Simulation summary

With LDA, we obtain for TaMo$_{3}$CN in #8 (remark: doubtful: it includes the strain energy of another functional's geometry) a formation energy per atom of -0.41 eV/atom.
Calculations on Mg5Sc3 in I4/mmm with PET-OMAD-S (machine-learned potential) yield a formation energy per atom of -0.02 eV/atom.
Calculations on Ca2CuAuN in P4/mmm with r²SCAN yield a formation energy per atom of -0.67 eV/atom.
Calculations on gold gallium sulfide (AuGaS$_{2}$) in #166 with r²SCAN yield a formation energy per atom of -0.52 eV/atom.
With TM, we obtain for Al$_{2}$PtPd intermetallic in #123 a formation energy per atom of -0.87 eV/atom.
Calculations on Rh2CdSn3 in Fmmm with TPSS (remark: doubtful: it includes the strain energy of another functional's geometry) yield a formation energy per atom of -0.19 eV/atom.
Calculations on Au$_{5}$Cu intermetallic in #189 with r2SCAN+SOC yield a formation energy per atom of 0.00 eV/atom.
Calculations on ordered YSi$_{0.75}$Ge$_{1.25}$ in #5 with HSE yield a formation energy per atom of -0.55 eV/atom.
With GGA-PBEsol, we obtain for zirconium palladium nitride (Zr$_{2}$PdN) in #166 a formation energy per atom of -1.16 eV/atom.
Calculations on CaCd2In in Fm-3m with r2SCAN-L yield a formation energy per atom of -0.26 eV/atom.
With r2SCAN+SOC, we obtain for BaCa$_{3}$Sn$_{2}$Bi$_{2}$ intermetallic in #69 (remark: doubtful: it includes the strain energy of another functional's geometry) a formation energy per atom of -0.71 eV/atom.
With r²SCAN, we obtain for IrCu$_{2}$ intermetallic in #12 a formation energy per atom of 0.17 eV/atom.
Calculations on Hf$_{3}$TaSe$_{6}$Te$_{2}$ in #10 with r2SCAN+rVV10 yield a formation energy per atom of -1.23 eV/atom.
Calculations on nickel hafnium nitride (NiHfN$_{2}$) in #141 with PET-OMat-S (machine-learned potential) (remark: not the ground state) yield a formation energy per atom of -0.78 eV/atom.
With vdW-DF3-opt1, we obtain for orthorhombic ZnSiN2 in Pna21 (remark: doubtful: it includes the strain energy of another functional's geometry) a formation energy per atom of -0.96 eV/atom.
Calculations on Cs$_{5}$AuSOSe in #99 with SevenNet-0 (machine-learned potential) yield a formation energy per atom of -0.94 eV/atom.
Calculations on Sr3Zn3BiAs2H3 in R3 with GGA-PBEsol yield a formation energy per atom of -0.66 eV/atom.
Calculations on Rb2KPdCl6 in I4/m with vdW-DF3-opt1 yield a formation energy per atom of -1.54 eV/atom.
With WC, we obtain for ZnInGaTe4 in I-4 a formation energy per atom of -0.33 eV/atom.
Calculations on CaGeC in #129 with WC (remark: doubtful: it includes the strain energy of another functional's geometry) yield a formation energy per atom of 0.13 eV/atom.
With GGA-PBEsol, we obtain for zirconium tantalum aluminum carbide (ZrTaAlC) in #186 a formation energy per atom of -0.67 eV/atom.
Calculations on cadmium magnesium zinc telluride (Cd$_{2}$MgZn$_{3}$Te$_{6}$) in #1 with r²SCAN yield a formation energy per atom of -0.64 eV/atom.
Calculations on YInN2 in P3m1 with PET-OMat-S (machine-learned potential) yield a formation energy per atom of -0.77 eV/atom.
With rVV10, we obtain for La$_{2}$H$_{2}$ClI$_{3}$ in #156 a formation energy per atom of -1.70 eV/atom.
Calculations on Ag$_{2}$GaBSe$_{4}$ in #82 with HSE yield a formation energy per atom of -0.37 eV/atom.
With GGA-PBEsol, we obtain for calcium osmium arsenide (CaOs$_{2}$As$_{2}$) in #139 a formation energy per atom of -0.29 eV/atom.
With GGA-PBEsol, we obtain for Pt$_{3}$Al intermetallic in #140 a formation energy per atom of -0.71 eV/atom. Experimentally, Pt3Al (P4/mbm) has a formation enthalpy of -280 kJ/mol (quoted from the de Boer 1988 and Pretorius 1991 compilations).
With r²SCAN, we obtain for Hf$_{3}$VC$_{2}$Si$_{2}$ in #156 a formation energy per atom of -0.75 eV/atom.
Calculations on KSrBiI6 in P312 with GGA-PBEsol yield a formation energy per atom of -1.29 eV/atom.
Calculations on ZnGeN$_{2}$ in #166 with GGA-PBEsol yield a formation energy per atom of 0.06 eV/atom.
With LDA, we obtain for Al4SbP3 in P21 (remark: doubtful: it includes the strain energy of another functional's geometry) a formation energy per atom of -0.33 eV/atom.
Calculations on yttrium thallium bismuth sulfide (YTl$_{2}$BiS$_{4}$) in #10 with LAK yield a formation energy per atom of -1.17 eV/atom.